First-principles data

We ran MACE-MPA-0 (machine-learned potential) on Mn3Ni6InGa2 [#164] ((0001) biaxial strain, ε = +2.4%) and found that its energy relative to the unstrained cell is 13.44 meV/atom and its mean in-plane stress, positive in tension is 6.727 GPa. We ran PBE+D3(BJ) on 3R-MoSSe [R3m] and found that its volume is 18.3 Å³ per atom. When TaNbVN3 [P3m1] (at 4 GPa) is calculated with DFT-PBEsol, the lattice constant a is 2.890 Å, the lattice constant c is 16.07 Å, the density is 10.48 g/cm³, the mean distance to the nearest neighbour is 2.130 Å, the shortest distance from N to its first shell of neighbours is 2.074 Å and the longest distance from N to its first shell of neighbours is 2.181 Å. When WMoS2Se2 [#156] ((0001) biaxial strain, ε = +0.75%) is calculated with r2SCAN+rVV10 (remark: doubtful: it includes the strain energy of another functional's geometry), the energy relative to the unstrained cell is -1.947 meV/atom. When SnGeSiN4 [#8] ((001) biaxial strain, ε = +0.5%) is calculated with DFT-PBEsol, the volume is 10.5 Å³ per atom. When ordered WS1.5Se0.5 [#11] is calculated with GW (G0W0 from PBE), the computed band gap is 1.34 eV. We ran PBE+D4 on gray As [R-3m] (-1.2% uniaxial strain along [1-100]) and found that its lowest optical phonon at the zone centre (negative if imaginary) is 164.1 cm⁻¹. We ran DFT-PBEsol on TiNb3Ru8Al4 [#166] and found that its volume is 14.2 Å³ per atom. We ran rev-vdW-DF2 on MoPt9 [#187] and found that its density of states within about 0.2 eV of the Fermi level is 1.444 states/eV per atom. When RbAlSiO4 [#173] (uniaxially strained by +3% along [11-20], zero transverse strain) is calculated with DFT-PBE, the mean distance to the nearest neighbour is 1.868 Å, the shortest distance from O to its first shell of neighbours is 1.638 Å and the longest distance from O to its first shell of neighbours is 1.769 Å. When Tc2N3F3 [#5] is calculated with rev-vdW-DF2, the energy of formation is -0.86 eV per atom. When chalcopyrite AgAlTe2 ((001) biaxial strain, ε = +2.25%) is calculated with DFT-PBE, the mean electron mass is 0.10 electron masses. We ran LAK on ThIrGa [P-62m] and found that its density of states within about 0.2 eV of the Fermi level is 0.559 states/eV per atom. When a sheet of HfZrS4 is calculated with DFT-PBE (remark: doubtful), the mean electron mass is 0.43 electron masses. When Pb6C5Ge [#157] is calculated with DFT-r2SCAN, the volume is 20.5 Å³ per atom. When rhombohedral Cr2S3 [R-3] is calculated with DFT-PBE (remark: without LO-TO splitting), the top optical phonon is 348 cm⁻¹. Experimentally, it has a highest zone-centre phonon of 363.5 cm⁻¹ (powder, Raman). We ran EAM (force field) on Co3Ni3Cu2 [#25] and found that its volume is 11.2 Å³ per atom. We ran optB88-vdW on ordered Hf0.5Ti0.5S2 [#164] (under biaxial strain of +2% in the (0001) plane, other dimensions fixed) and found that its computed smallest direct gap is 0.371 eV. We ran SevenNet-l3i5+D3(BJ) (machine-learned potential) on cubic K3Bi [#225] (ε_[110] = +2%, uniaxial) and found that its volume is 39.1 Å³ per atom. In the lab, unstrained K3Bi (P63/mmc) shows a volume of 45.17 Å³/atom (diffraction). We ran LAK on WReS4 [P21/m] and found that its density of states within about 0.4 eV of the Fermi level is 0.282 states/eV per atom. When Au3In3Sb2 [#25] is calculated with PW91, the density of states within about 0.2 eV of the Fermi level is 0.452 states/eV per atom. When Sr2Ti2Sb2OF2 [I4/mmm] is calculated with LAK, the density of states within about 0.2 eV of the Fermi level is 0.411 states/eV per atom. When MgPbGe2N4 [#8] (at 7.5 GPa) is calculated with DFT-PBE, the longest distance from Pb to its first shell of neighbours is 2.374 Å and the change in volume is -7.138 %. We ran mBJ on PbCdTe2 [#156] (at 1.5 GPa) and found that its mean electron mass is 0.36 electron masses.